Computed values

- Ti2SnS5Te (space group P1): r2SCAN+SOC calculated bandgap 0.0 eV
- Cu3Au-type TaIr3, under 6 GPa pressure: DFT-HSE06 average volume per atom 14 Å^3/atom [experiment: TaIr3 (Pm-3m) at ambient pressure: volume = 14.67 Å³/atom (diffraction)]
- NbMoSe2Te2 (space group P3m1): rVV10 (remark: doubtful: two programs disagree under rVV10) average DOS within approximately ±0.2 eV of the Fermi level 0.432 states/eV per atom
- Y3Au3Ag3Al2Ga (space group Imm2), under uniaxial strain of +3.6% in the [001] direction: DFT-PBEsol calculated bandgap 0.0 eV